Computed values

According to LDA, Hf3Si3N8 (Imm2) has an atomic volume of 10.9 Å^3/atom.

At the LDA level, GaAl₃Zr₄Hf₈ (Fmm2, No. 42) shows an atomic volume of 19.6 Å^3/atom.

According to PBEsol, Al₃Ni₂Co (P4/mmm, No. 123) has an atomic volume of 11.6 Å^3/atom.

When SbSeI (Pnma) is measured, the volume is 31.15 Å³/atom (diffraction). At the PBE+D3 level, SbSeI (antimony selenide iodide) (Pnma, No. 62) shows an atomic volume of 32.6 Å^3/atom.

According to PBEsol, Zr4CAs4 (I4/mmm) has an atomic volume of 25.7 Å^3/atom.

According to PET-OMAD-S (machine-learned potential), InGaAs2 (R3m) has an atomic volume of 25.5 Å^3/atom.

According to MACE-MPA-0 (machine-learned potential), Pt₂Sn₂S₃Se₃Te₂ (Pm, No. 6) (remark: doubtful: it relaxed to a cell whose proportions differ from the given one's by over 8%) has an atomic volume of 26.3 Å^3/atom.

According to PBE, ordered Cd₀.₂₅Mg₀.₇₅O (Cm, No. 8) has an atomic volume of 13.3 Å^3/atom.

According to PBEsol, FeGe₂ (iron digermanide) (I4/mcm, No. 140) (remark: not the ground state) has an atomic volume of 13.7 Å^3/atom.

At the PET-OMat-S (machine-learned potential) level, zinc-blende AlP (F-43m) shows an atomic volume of 20.9 Å^3/atom.

At the PBEsol level, Hf3TiO8 (Immm) shows an atomic volume of 11.8 Å^3/atom.

At the PBEsol level, ordered Sc₀.₅Ga₀.₅N (Fd-3m, No. 227) shows an atomic volume of 10.3 Å^3/atom.

According to PET-OMat-S (machine-learned potential), BiSi₃ (Im-3m, No. 229) has an atomic volume of 21.2 Å^3/atom.

As measured, W (Im-3m) has a volume of 15.85 Å³/atom (298 K, diffraction). According to PBE, W (Im-3m) has an atomic volume of 16.1 Å^3/atom.

According to MACE-MPA-0 (machine-learned potential), NiPtGe₂ (P2₁/m, No. 11) has an atomic volume of 15.4 Å^3/atom.

According to PBEsol+D3, La2B4O8BrCl (P1) has an atomic volume of 13.2 Å^3/atom.